DFT results

At the DFT (PBEsol) level, wurtzite SiC(11-20) (film thickness: 6.2 Å, termination: H) shows a computed band gap of 3.3 eV. When bulk SiC (2H, P63mc) is measured, the band gap is 3.2 eV. According to r2SCAN meta-GGA, YLuSi2O7 in C2, monoclinic has a computed band gap of 5.3 eV. According to rev-vdW-DF2, a 2D slab of niobium tin sulfide (NbSnS4) in P2/m, monoclinic (thickness of 2 layers) has a computed band gap of 0.0 eV. According to DFT (PBEsol), the (10-10) facet of potassium titanium fluoride (K2TiF6) in P-3m1, trigonal (t_film = 4.9 Å) has a computed band gap of 4.9 eV. According to DFT-LDA, Bi2OS2 in P4/nmm, tetragonal has a computed band gap of 0.8 eV. When it is measured, the optical gap is 0.99 eV (from a Tauc plot that assumes a direct transition, at an unstated temperature, by diffuse reflectance, on a powder). According to DFT (PBEsol), a thin (0001)-oriented layer of indium oxide (In2O3) (~10 Å thick) has a computed band gap of 1.4 eV. At the HSE06@PBE level, K2B2ZrO6 in R-3m, rhombohedral shows a computed band gap of 5.6 eV. According to GLLB-SC, a thin (11-20)-oriented layer of ordered Ga0.5Al0.5P (thickness ≈ 8 Å, indexed as {110} in the underlying cubic cell, As substituted for the outermost P) has a computed band gap of 2.0 eV.